According to PET-OMAD-S (machine-learned potential), trigonal Al1 As1 Ga1 Sb1 (space group P3m1, #156) has a volume of 25.6 Å^3/atom.
According to DFT-PBE, orthorhombic rubidium hydroxide (space group Cmcm, #63) ((001) plane strained biaxially by -1%) has an energy relative to the unstrained structure of 0.494 meV atom⁻¹ and a mean in-plane stress (negative in compression) of -0.270 GPa.
According to DFT (LDA), monoclinic Mg1 O2 Zn1 (space group C2/m, #12) has a theoretical bandgap of 2.41 eV. In the lab, Mg1 O2 Zn1 (alloy, P63mc) shows a band gap of 4.5 eV (film).
At the DFT-PBE level, rhombohedral Mg2 O6 Si1 Ti1 (space group R3, #146) (+2% [0001] uniaxial strain) (remark: without LO-TO splitting) shows an ω<sub>max</sub>(Γ) of 702 cm^-1.
At the PET-OMat-S (machine-learned potential) level, orthorhombic Be1 Cd2 Se4 Zn1 (space group Pmm2, #25) (remark: without LO-TO splitting) shows an ω<sub>max</sub>(Γ) of 446 cm^-1.
At the DFT-r2SCAN level, pre-perovskite PTO (space group I4/m, #87) ((001) plane strained biaxially by +3.6%) shows a theoretical minimum direct energy gap of 2.814 eV.
At the DFT-HSE06 level, trigonal Al1 As2 Ga1 (space group P3m1, #156) shows a theoretical bandgap of 1.62 eV.
According to DFT-PBE, orthorhombic lithium tantalate (space group Cmcm, #63) has a static dielectric constant κ of 9.1. Experimentally, LiTaO3 (R3c) has a static permittivity of 41.